With HSE06, we obtain for Zn5In2Te8 (I-4m2) a computed lowest direct bandgap of 1.48 eV, a computed Eg^SOC of 1.22 eV and a computed spin-orbit-corrected direct band-gap energy of 1.22 eV.
With HSE06, we obtain for RbYNiS3 (P21/m) a computed lowest direct bandgap of 1.98 eV.
With HSE06, we obtain for NpO3F2 (C2/m) a computed lowest direct bandgap of 2.17 eV, a computed Eg^SOC of 1.77 eV and a computed spin-orbit-corrected direct band-gap energy of 1.79 eV.
With HSE06, we obtain for Rb2BiHBr6 (#8) a computed lowest direct bandgap of 4.06 eV, a computed Eg^SOC of 3.07 eV and a computed spin-orbit-corrected direct band-gap energy of 3.41 eV.
Calculations on the potassium uranium bromide KUBr5 (#15) with HSE06 yield a computed lowest direct bandgap of 3.25 eV.
Calculations on TeSe2 (#166) with GW (G0W0 from HSE06) yield a computed lowest direct bandgap of 0.46 eV, a Z factor at the valence band edge of 0.75, a quasiparticle renormalization factor Z at the CBM of 0.77, a computed Eg^SOC of 0.33 eV and a computed spin-orbit-corrected direct band-gap energy of 0.33 eV.
In the lab, MoO3 (Pnma) shows a band gap of 3.1 eV (n-type). In the lab, MoO3 (orthorhombic alpha-MoO3, Pnma) shows a smallest direct gap of 3.2 eV (nanostructure, diffuse reflectance spectroscopy). With HSE06, we obtain for molybdenum trioxide (#191) a computed lowest direct bandgap of 1.65 eV and a computed Eg^SOC of 0.88 eV.
Calculations on the lanthanum palladium oxide La3PdO6 (#148) with HSE06 yield a computed lowest direct bandgap of 2.71 eV.
Calculations on the silver rhodium fluoride Ag2RhF6 (#14) with HSE06 yield a computed lowest direct bandgap of 0.73 eV.
Calculations on Sr2CuO2Br (#166) with HSE06 yield a computed lowest direct bandgap of 4.23 eV and a computed Eg^SOC of 4.17 eV.
With HSE06, we obtain for Pb3Sb2Te2S4 (#166) a computed lowest direct bandgap of 0.61 eV, a computed Eg^SOC of 0.23 eV and a computed spin-orbit-corrected direct band-gap energy of 0.23 eV.
Calculations on the lithium lead uranium sulfide LiPb2US5 (#36) with r2SCAN+rVV10 yield a computed lowest direct bandgap of 0.94 eV and a computed Eg^SOC of 0.73 eV.